At the r²SCAN+rVV10 level, C<sub>10</sub>H<sub>10</sub>Br<sub>2</sub>Cu<sub>2</sub>N<sub>2</sub> (No. 2) shows a modulus of rigidity (G) of 6.0 GPa, an elastic modulus (E) of 16.3 GPa, a negative ratio of transverse to axial strain of 0.35, a ρ<sub>calc</sub> of 2.69 g/cm³, a modulus of hydrostatic compression of 16.3 GPa and a universal anisotropic index of 6.8.
At the DFT (r2SCAN) level, In<sub>4</sub>Zn<sub>3</sub>MgLa<sub>2</sub> (No. 115) shows a modulus of rigidity (G) of 36.9 GPa, an elastic modulus (E) of 92.7 GPa, a negative ratio of transverse to axial strain of 0.25, a ρ<sub>calc</sub> of 6.73 g/cm³, a modulus of hydrostatic compression of 63.0 GPa and a universal anisotropic index of 0.29.
At the DFT (r2SCAN) level, La6ScGe2S14 (P3) shows a modulus of rigidity (G) of 30.3 GPa, an elastic modulus (E) of 78.3 GPa, a negative ratio of transverse to axial strain of 0.29, a ρ<sub>calc</sub> of 4.43 g/cm³, a modulus of hydrostatic compression of 62.4 GPa and a universal anisotropic index of 0.50.
According to DFT (r2SCAN), In<sub>5</sub>Zn<sub>2</sub>Zr<sub>4</sub> (No. 10) has a modulus of rigidity (G) of 58.6 GPa, an elastic modulus (E) of 147 GPa, a negative ratio of transverse to axial strain of 0.25, a ρ<sub>calc</sub> of 7.74 g/cm³, a modulus of hydrostatic compression of 97.8 GPa and a universal anisotropic index of 0.20.
According to DFT (r2SCAN), Ag<sub>12</sub>La (No. 139) has a modulus of rigidity (G) of 25.9 GPa, an elastic modulus (E) of 71.1 GPa, a negative ratio of transverse to axial strain of 0.37, a ρ<sub>calc</sub> of 9.53 g/cm³, a modulus of hydrostatic compression of 91.3 GPa and a universal anisotropic index of 0.74.
According to DFT (r2SCAN), Zn<sub>4</sub>PdCa<sub>5</sub> (No. 123) has a modulus of rigidity (G) of 23.2 GPa, an elastic modulus (E) of 58.5 GPa, a negative ratio of transverse to axial strain of 0.26, a ρ<sub>calc</sub> of 3.98 g/cm³, a modulus of hydrostatic compression of 40.9 GPa and a universal anisotropic index of 0.40.
As measured, MgMn2O4 (tetragonal spinel, I41/amd) has a bulk modulus of 156 GPa (high-pressure synchrotron powder XRD). According to r²SCAN+U, magnesium manganese(III) oxide (No. 74) has a modulus of rigidity (G) of 63.8 GPa, an elastic modulus (E) of 169 GPa, a negative ratio of transverse to axial strain of 0.33, a ρ<sub>calc</sub> of 4.42 g/cm³, a modulus of hydrostatic compression of 162 GPa and a universal anisotropic index of 0.70.
According to DFT (r2SCAN), La<sub>6</sub>PN<sub>4</sub> (No. 63) has a modulus of rigidity (G) of 46.1 GPa, an elastic modulus (E) of 117 GPa, a negative ratio of transverse to axial strain of 0.27, a ρ<sub>calc</sub> of 6.56 g/cm³, a modulus of hydrostatic compression of 83.9 GPa and a universal anisotropic index of 0.13.